| Crystal | Symmetry | Case | Functional | Remark | Result | experimental value |
|---|---|---|---|---|---|---|
| TiCa₂GeO₆ | P4/mmm | - | PW91 | - | computed band gap 2.0 eV | - |
| diantimony trioxide (Sb₂O₃) | Fd-3m | (001) biaxial strain, ε = +1% | r2SCAN+D3(BJ) | - | energy relative to the unstrained cell 0.306 meV/atom; mean in-plane stress, positive in tension 0.517 GPa | - |
| scandium orthotantalate (ScTaO₄) | Cmc2₁ | - | r²SCAN | - | energy of formation -3.4 eV/atom | - |
| Ga3InSb4 | P3m1 | - | PET-MAD-S 1.6+D3(BJ) (machine-learned potential) | - | bulk modulus 48 GPa | - |
| SnCoRu₂ | P4₂/mmc | - | optB88-vdW | - | density of states within about 0.4 eV of the Fermi level 1.345 states/eV per atom; spin polarisation near the Fermi level -27.67 %; largest spin moment on one atom 1.811 μB | - |
| SnPdTh | F-43m | - | GGA-PBEsol | - | bulk modulus 109 GPa | - |
| Al₂GaSb₃ | P3m1 | uniaxial [0001] strain of -1.2% | PET-OMAD-S (machine-learned potential) | without LO-TO splitting | top optical phonon 327 cm-1 | - |
| ordered CdSe₀.₈Te₀.₂ | I-4m2 | - | GGA-PBE | - | volume 31 Å³/atom | - |
| VZrN₂ | P-3m1 | (0001) biaxial strain, ε = -3% | SevenNet-l3i5 (machine-learned potential) | - | energy relative to the unstrained cell 27.94 meV/atom; mean in-plane stress, positive in tension -14.58 GPa | - |
| ordered CdS₀.₅Se₀.₅ | R3m | ordered R3m structure with 38% unlike-atom pairs | Stillinger-Weber (force field) | - | volume 26 Å³/atom | - |
| Nb₂Ti₂CN₃ | Pmmm | - | PET-OMAD-S (machine-learned potential) | - | lowest optical phonon at the zone centre (negative if imaginary) 141.8 cm⁻¹ | - |
| Zn₆B₂C₃O₃ | Pmm2 | pressure: 12 GPa | GGA-PBE | - | volume 10 Å³/atom | - |
| Zn3SeTe2 | P-3m1 | - | GGA-PBEsol | - | volume 21 Å³/atom | - |
| Ru2IrCo | P3m1 | -1% biaxial strain in the (0001) plane | GGA-PBE | - | strain normal to the (0001) plane 0.604 % | - |
| Zn₂HgMgS₄ | P3m1 | - | GGA-PBE | - | lowest optical phonon at the zone centre (negative if imaginary) 29.83 cm⁻¹ | - |
| ordered W₀.₅Mo₀.₅Te₂ | P-3m1 | (0001) biaxial strain, ε∥ = +1.5%, ε⊥ = 0 | GLLB-SC | - | computed band gap 1.1 eV | - |
| ordered AlSe₀.₅S₀.₅ | P3m1 | (0001) biaxial strain, ε∥ = +4.5%, ε⊥ = 0 | HSE06@PBE | - | computed band gap 1.9 eV | - |
| hafnium monosilicide (HfSi) | Cmmm | - | r²SCAN | - | volume 17 Å³/atom | HfSi (Pnma): volume = 16.97 Å³/atom (diffraction) |
| Al₂NiCo | Cmcm | - | GGA-PBEsol | - | density of states within about 0.2 eV of the Fermi level 0.719 states/eV per atom; largest spin moment on one atom 0.001 μB | - |
| ScMn₂BiO₆ | R3 | - | LDA | - | net moment 0.8 μB/atom | - |
| Bi₄SSe₃Te₂ | - | nanosheet | GGA-PBE | - | ionization energy 5.7 eV | - |
| Ni₃Co₃P₂As₄ | Cm | (010) biaxial strain, ε = +0.8% | GGA-PBEsol | - | longest distance from As to its first shell of neighbours 2.468 Å; strain normal to the (010) plane -0.818 % | - |
| HgMgSeTe | R3m | - | CHGNet 0.3.0+D3(BJ) (machine-learned potential) | doubtful: it relaxed to a cell whose proportions differ from the given one's by over 8%; without LO-TO splitting | top optical phonon 223 cm-1 | - |
| cubic double perovskite AgBa₂O₆I | - | pressure: 3 GPa | GGA-PBEsol | - | volume 15 Å³/atom | - |